Calculated properties

CaCuP (space group P63/mmc) ((0001) plane strained biaxially by +1.5%) was studied in DFT (r2SCAN), where its unit-cell parameter a equals 4.074 Å, its cell parameter along the c axis equals 7.819 Å, its crystallographic density Dx equals 3.977 g cm⁻³, its mean NN distance equals 2.588 Å, its shortest Cu nearest-neighbour distance equals 2.352 Å and its maximum first-shell Cu–neighbour separation r_max equals 2.352 Å. Experimentally, unstrained CaCuP (P63/mmc) has a = 4.06, c = 7.811 Å (powder XRD).